Calculated properties

BaPdGa2Ge (I4mm) | DFT (r2SCAN) | volume: 21.8 Å³/atom
monoclinic Ca2AgSbO6 (P2_1/m) | DFT (r2SCAN) | volume: 12.8 Å³/atom
Ca16IrSi7O32 (Cm) | DFT (r2SCAN) | volume: 13.9 Å³/atom
monoclinic KGe2VO6 (C2/c) | r2SCAN+U | volume: 12.5 Å³/atom
AgI (F-43m) | DFT (r2SCAN) | volume: 35.5 Å³/atom [experiment: volume 34.31 Å³/atom (diffraction)]
monoclinic BaCa(O2)2 (C2/m) | r2SCAN+rVV10 | volume: 14.7 Å³/atom
ZrAl (Fm-3m) | DFT (r2SCAN) | volume: 21.6 Å³/atom
hexagonal Rh6CdSi3As (P-6m2) | DFT (r2SCAN) | volume: 14.4 Å³/atom
monoclinic LiLa2TaO6 (P2_1/c) | DFT (r2SCAN) | volume: 12.9 Å³/atom
CdAs2 (P43212) | hybrid DFT (HSE06) | volume: 27.6 Å³/atom
CaGa2Te4 (Cccm) | r2SCAN+rVV10 | volume: 31.1 Å³/atom
orthorhombic VCr2AlB4 (Pmmm) | DFT (r2SCAN) | volume: 8.8 Å³/atom
Cs2ZnSnTe4 (I-42m) | r2SCAN+rVV10 | volume: 37.7 Å³/atom
tetragonal AuTh4Se3 (I4/mmm) | r2SCAN+rVV10 | volume: 26.7 Å³/atom
triclinic Ba18Sr35SnO54 (P1) | DFT (r2SCAN) | volume: 18.5 Å³/atom
cubic Ba4TiAs4 (P-43n) | r2SCAN+rVV10 | volume: 33.8 Å³/atom [experiment: volume 33.94 Å³/atom (diffraction)]